Calculated properties

Formula & Space group & Case & Method & Remark & ω_max(Γ) [cm-1] & observed \\
\hline
Hg4 Mg1 S4 Se1 & R3m & (0001) biaxial strain, ε_∥ = +1.6%, ε_⊥ = 0 & DFT-PBEsol & without LO-TO splitting & 334 & - \\
Ir5 Ni1 & P4/mmm & (110)-plane biaxial strain: -2% & SevenNet-0 (machine-learned potential) & without LO-TO splitting & 169 & - \\
Ag3 Bi1 Te4 & I-42m & - & vdW-DF-cx & without LO-TO splitting & 153 & - \\
Ag1 As2 Bi2 Hg1 & Pm & - & DFT (r2SCAN) & without LO-TO splitting & 155 & - \\
Ca2CdO3 & Immm & - & DFT-PBEsol & without LO-TO splitting & 410 & - \\
Hf2 Se6 Ti1 & R-3 & (0001) biaxial strain, ε_∥ = +3%, ε_⊥ = 0 & r²SCAN+D3(BJ) & without LO-TO splitting & 230 & - \\
Hf1 N4 Ti2 Zr1 & Cmmm & - & PET-OMAD-S (machine-learned potential) & without LO-TO splitting & 658 & - \\
AuAg2Sn2Sb & R-3m & - & PET-OMAD-S (machine-learned potential) & without LO-TO splitting & 161 & - \\
Ge1 In4 S1 Sb2 & I-42m & - & DFT-PBEsol & without LO-TO splitting & 213 & - \\
half-Heusler TiIrSb & - & - & PET-OMAD-S+D3(BJ) (machine-learned potential) & without LO-TO splitting & 235 & - \\
CsMgAgSe2 & Cmme & - & r²SCAN+D3(BJ) & without LO-TO splitting & 351 & - \\
Pt2 Sc1 Zn3 & P6/mmm & (0001)-plane biaxial strain: +1% & PET-MAD-S 1.6 (machine-learned potential) & without LO-TO splitting & 289 & - \\
CsCl-type CsI & Pm-3m & at 0.5 GPa & PET-OMAD-S (machine-learned potential) & without LO-TO splitting & 61 & CsI (Pm-3m) at ambient pressure: highest zone-centre phonon = 63.71 cm⁻¹ (measured phonon dispersion) \\
Ti3Mo2 & R-3m & -1% biaxial strain in the (0001) plane & DFT-PBEsol & without LO-TO splitting & 252 & - \\
Cd1 S3 Te2 Zn4 & R3m & - & DFT-PBEsol & without LO-TO splitting & 329 & - \\
As1 Bi4 Ga3 In2 & R3m & lattice parameters set to In2Al3AsBi4 values & DFT (r2SCAN) & without LO-TO splitting & 203 & - \\